Simulation summary

Crystal	Symmetry	Functional	Result	measured
zinc-blende LiI	F-43m	DFT-HSE06	computed minimum vertical gap between the valence and conduction bands 5.48 eV	LiI (rock salt, Fm-3m): band gap = 6.1 eV (mostly low-temperature values)
NO5ScY2Zr	No. 4	DFT-HSE06	computed minimum vertical gap between the valence and conduction bands 4.31 eV; computed band gap with SOC 4.22 eV	-
PdTi2O6	Cmmm	r2SCANh	computed minimum vertical gap between the valence and conduction bands 1.15 eV; computed band gap with SOC 1.16 eV; density 5.31 g/cm^3; energy relative to the most stable decomposition products 29 meV atom⁻¹	-
silicon(IV) oxide	No. 230	DFT-HSE06	computed minimum vertical gap between the valence and conduction bands 7.60 eV; density 2.30 g/cm^3; energy relative to the most stable decomposition products 12 meV atom⁻¹	SiO2 (P42/mnm): optical gap = 8.75 eV (single crystal, 290 K, optical absorption threshold); SiO2 (amorphous, fused silica): density = 2.21 g/cm³ (298 K)
MnRuO3(SO4)	P-1	HSE06+D3	computed minimum vertical gap between the valence and conduction bands 1.14 eV; density 4.29 g/cm^3	-
MgO2V	No. 141	DFT-HSE06	computed minimum vertical gap between the valence and conduction bands 3.77 eV	-
F23H9K3O3SrV3	No. 143	DFT-HSE06	computed minimum vertical gap between the valence and conduction bands 5.31 eV; density 2.21 g/cm^3; energy relative to the most stable decomposition products 26 meV atom⁻¹	-
LiBiSe2	Fd-3m	DFT-HSE06	computed minimum vertical gap between the valence and conduction bands 2.25 eV	-
O6Pb2Ti	No. 60	DFT-r2SCAN	computed minimum vertical gap between the valence and conduction bands 1.17 eV	-
Cu2O3Si	No. 4	DFT-r2SCAN	computed minimum vertical gap between the valence and conduction bands 1.05 eV	-
Cr2Sn2S5	C2/m	r2SCAN+rVV10	computed minimum vertical gap between the valence and conduction bands 0.77 eV	-
MoO5Y2	No. 62	DFT-r2SCAN	computed minimum vertical gap between the valence and conduction bands 0.95 eV	-
Co2O(PO4)	C2/c	DFT-HSE06	computed minimum vertical gap between the valence and conduction bands 2.36 eV; density 4.40 g/cm^3	-
Ga2S5SrZn	No. 1	DFT-r2SCAN	computed minimum vertical gap between the valence and conduction bands 2.67 eV	-
LaMoN3	No. 40	DFT-r2SCAN	computed minimum vertical gap between the valence and conduction bands 2.23 eV	-
Cs4Ge8Sn	No. 31	DFT-HSE06	computed minimum vertical gap between the valence and conduction bands 2.13 eV; computed band gap with SOC 2.12 eV	-
AlFeMgTe4	No. 156	DFT-r2SCAN	computed minimum vertical gap between the valence and conduction bands 0.34 eV	-
BaMn3FeF11	P63	PBE0	computed minimum vertical gap between the valence and conduction bands 3.52 eV; density 4.14 g/cm^3; energy relative to the most stable decomposition products 26 meV atom⁻¹	-
BiLaOSSe	No. 129	DFT-r2SCAN	computed minimum vertical gap between the valence and conduction bands 0.92 eV	band gap = 0.5 eV (polycrystal, diffuse reflectance)
GeMn4Se2	No. 139	DFT-HSE06	computed minimum vertical gap between the valence and conduction bands 1.58 eV	-
Mg2WSe5	Pnnm	r2SCAN+rVV10	computed minimum vertical gap between the valence and conduction bands 0.59 eV	-
O5SbW	No. 1	r2SCAN+rVV10	computed minimum vertical gap between the valence and conduction bands 2.17 eV	-
Fe6La4O15	No. 8	DFT-HSE06	computed minimum vertical gap between the valence and conduction bands 3.40 eV	-
Ba2CeO6Pd	No. 225	DFT-HSE06	computed minimum vertical gap between the valence and conduction bands 3.43 eV; density 7.01 g/cm^3; energy relative to the most stable decomposition products -10 meV atom⁻¹	-
Cs2NbSe4Tl	No. 19	HSEsol	computed minimum vertical gap between the valence and conduction bands 2.87 eV; computed band gap with SOC 2.73 eV; density 5.03 g/cm^3; energy relative to the most stable decomposition products 12 meV atom⁻¹	-
rock salt strontium monotelluride	-	DFT-HSE06	computed minimum vertical gap between the valence and conduction bands 3.26 eV	smallest direct gap = 3.6 eV (optical spectroscopy)
BaMgO2	No. 152	DFT-HSE06	computed minimum vertical gap between the valence and conduction bands 4.87 eV	-
Cs2PbSn	No. 73	r2SCAN+rVV10	computed minimum vertical gap between the valence and conduction bands 0.73 eV	-
Mg2O4S2	No. 74	r2SCAN+rVV10	computed minimum vertical gap between the valence and conduction bands 4.82 eV	-
Hg4SiO4	P1	r2SCAN+rVV10	computed minimum vertical gap between the valence and conduction bands 1.31 eV	-